Computed values

## RbAgCl2 (P4/mmm)
PET-OMAD-S (machine-learned potential) results
remark: doubtful: the cell and its end members may not have kept one structure
mixing energy relative to RbCl and AgCl in the Fm-3m structure: 164.6 meV/atom

## ZrV2B6 (R-3m)
DFT (PBEsol) results
longitudinal wave velocity of the polycrystalline aggregate: 10.13 km/s
polycrystalline transverse sound velocity: 6.360 km/s
Debye temperature from elastic constants: 1020 K

## shandite-type Ni3Sn2S2 (R-3m), at 7.5 GPa
DFT (PBEsol) results
calculated band gap: 0.00 eV
lab value: Ni3Sn2S2 (R-3m) at ambient pressure: band gap = 0 eV (metallic, no gap)

## WMoGeSi3 (P4mm)
DFT (r2SCAN) results
e-ph resistivity at 300 K (I ∥ ab): 15.63 micro-ohm cm
c-axis resistivity due to electron-phonon scattering at 300 K: 10.63 micro-ohm cm
λe-ph: 0.079
mean free path of electrons at 300 K: 43.51 nm

## elemental sodium (P63/mmc)
PET-OMAD-S (machine-learned potential) results
elastic stiffness coefficient c44: 2.73 GPa
Hill-averaged Poisson ratio: 0.347
longitudinal wave velocity of the polycrystalline aggregate: 3.341 km/s
polycrystalline transverse sound velocity: 1.618 km/s
Debye temperature from elastic constants: 163.3 K
lab value: Debye temperature = 159 K (hcp, calorimetric); Na (Im-3m): transverse speed of sound = 1620 m/s; Na (bcc, Im-3m): Poisson's ratio = 0.342; Na (cubic, Im-3m): longitudinal speed of sound = 3.181 km/s (0 K)

## molybdenum monophosphide (P-6m2)
DFT (r2SCAN) results
V/N: 14.5 Å^3/atom
lab value: volume = 14.35 Å³/atom (diffraction)

## LiAu2Al (Fm-3m)
DFT (PBEsol) results
V/N: 14.9 Å^3/atom

## AlB2-type magnesium diboride
DFT-LDA results
N(E) within ~0.2 eV of EF: 0.235 states/eV per atom
mean Fermi speed: 8.356 10⁵ m/s

## zinc-blende cadmium(II) selenide, at 3 GPa
GW (G0W0 from PBE) results
calculated minimum direct energy gap: 1.414 eV
lab value: CdSe (zincblende, F-43m) at ambient pressure: band gap = 1.7 eV (300 K)

## L12 yttrium trialuminide (Pm-3m)
DFT (PBE) results
remark: doubtful
N(E) within ~0.2 eV of EF: 0.327 states/eV per atom

## Li2CuSb (F-43m), +1% uniaxial strain along [111]
DFT (PBEsol) results
electron effective mass: 0.47 m_0

## ordered Mg0.5Zn0.5Se (R-3m)
DFT (PBEsol) results
Hill-averaged shear modulus GH: 35.13 GPa
isotropic Young's modulus in the Voigt–Reuss–Hill (VRH) scheme: 90.79 GPa
elastic stiffness coefficient c11: 123.9 GPa
elastic stiffness coefficient c12: 51.83 GPa
elastic stiffness coefficient c13: 42.88 GPa

## W3Ru (Pm-3m)
PET-OMat-S (machine-learned potential) results
V/N: 15.7 Å^3/atom

## NbWMo2 (Fm-3m)
DFT (r2SCAN) results
remark: without LO-TO splitting
highest phonon wavenumber at q = 0 (without LO–TO splitting): 252 cm-1

## 2H graphite (carbon), +1% biaxial strain in the (0001) plane
r2SCAN+rVV10 results
energy relative to the unstrained structure: 6.413 meV/atom
average in-plane stress (tensile positive): 12.33 GPa

## rock-salt lanthanum monoantimonide
PET-OMAD-S (machine-learned potential) results
elastic stiffness coefficient c11: 129.9 GPa
elastic stiffness coefficient c12: 27.89 GPa
elastic stiffness coefficient c44: -2.49 GPa
maximum zone-centre phonon frequency ω_max of the modelled cell: 108.3 cm-1

## barium plumbate (R3m)
PET-OMat-S (machine-learned potential) results
V/N: 16.5 Å^3/atom
lab value: BaPbO3 (C2/m): volume = 15.47 Å³/atom (diffraction)

## TiTaCo6 (P-6m2)
EAM (force field) results
elastic stiffness coefficient c44: 56.15 GPa
Hill-averaged Poisson ratio: 0.348
longitudinal wave velocity of the polycrystalline aggregate: 5.259 km/s
polycrystalline transverse sound velocity: 2.538 km/s
Debye temperature from elastic constants: 366.7 K

## dicopper oxide (Pn-3m), at 10 GPa
DFT (PBEsol) results
calculated minimum direct energy gap: 0.719 eV
lab value: Cu2O (cuprite, Pn-3m) at ambient pressure: band gap = 2.17 eV

## thallium(I) hexafluorosilicate (Fm-3m)
DFT (PBE) results
V/N: 18.1 Å^3/atom

## LaPb3 (Pm-3m)
SCAN results
V/N: 29.7 Å^3/atom
lab value: volume = 30.16 Å³/atom (diffraction)

## LiRhAl2 (Fm-3m)
PET-OMAD-S (machine-learned potential) results
remark: without LO-TO splitting
highest phonon wavenumber at q = 0 (without LO–TO splitting): 446 cm-1

## hexagonal tungsten monocarbide (P-6m2), +3% biaxial strain in the (0001) plane, other dimensions held
DFT (PBEsol) results
N(E) within ~0.2 eV of EF: 0.166 states/eV per atom
mean Fermi speed: 4.998 10⁵ m/s
direction-averaged Drude plasma frequency: 3.264 eV
unscreened plasma energy in the basal plane: 3.475 eV
c-axis Drude plasma frequency: 2.795 eV
direction-averaged resistivity scaling figure of merit (ρ0λ): 24.32 10⁻¹⁶ Ω m²

## Hf2ZrC2N (P3m1)
DFT (PBEsol) results
remark: without LO-TO splitting
highest phonon wavenumber at q = 0 (without LO–TO splitting): 652 cm-1

## D022 niobium trialuminide (I4/mmm)
DFT (PBEsol) results
N(E) within ~0.2 eV of EF: 0.134 states/eV per atom
direction-averaged Drude plasma frequency: 1.686 eV
unscreened plasma energy in the basal plane: 1.631 eV
c-axis Drude plasma frequency: 1.791 eV
direction-averaged resistivity scaling figure of merit (ρ0λ): 72.11 10⁻¹⁶ Ω m²
basal-plane resistivity scaling figure of merit (ρ0λ): 79.58 10⁻¹⁶ Ω m²

## Mg2PI (R-3m)
PET-OMat-S+D3(BJ) (machine-learned potential) results
V/N: 22.7 Å^3/atom

## cubic antiperovskite Ca3NSb, +3.6% uniaxial strain along [001]
DFT (PBEsol) results
Hill-averaged shear modulus GH: 50.23 GPa
isotropic Young's modulus in the Voigt–Reuss–Hill (VRH) scheme: 116.2 GPa
energy relative to the unstrained structure: 10.08 meV/atom
uniaxial stress (+ tensile, − compressive): 3.931 GPa
Hill-averaged Poisson ratio: 0.156

## CaZn2P2 (P-3m1)
r2SCANh results
calculated band gap: 1.61 eV

## antiperovskite potassium auride oxide, at 4.5 GPa
MACE-MPA-0 (machine-learned potential) results
V/N: 25.1 Å^3/atom
lab value: K3AuO (Pm-3m) at ambient pressure: volume = 28.78 Å³/atom (diffraction)

## GaAl2N3 (I-4m2)
DFT (PBEsol) results
Debye temperature from elastic constants: 774.0 K

## L10 PtZn
DFT (PBEsol) results
e-ph resistivity at 300 K (I ∥ ab): 3.640 micro-ohm cm
c-axis resistivity due to electron-phonon scattering at 300 K: 2.421 micro-ohm cm
λe-ph: 0.151
mean free path of electrons at 300 K: 36.51 nm

## chalcopyrite copper aluminium diselenide
PET-OMAD-S (machine-learned potential) results
Hill-averaged shear modulus GH: 26.61 GPa
isotropic Young's modulus in the Voigt–Reuss–Hill (VRH) scheme: 70.87 GPa
elastic stiffness coefficient c11: 91.69 GPa
elastic stiffness coefficient c12: 58.42 GPa
elastic stiffness coefficient c13: 60.17 GPa
elastic stiffness coefficient c33: 91.29 GPa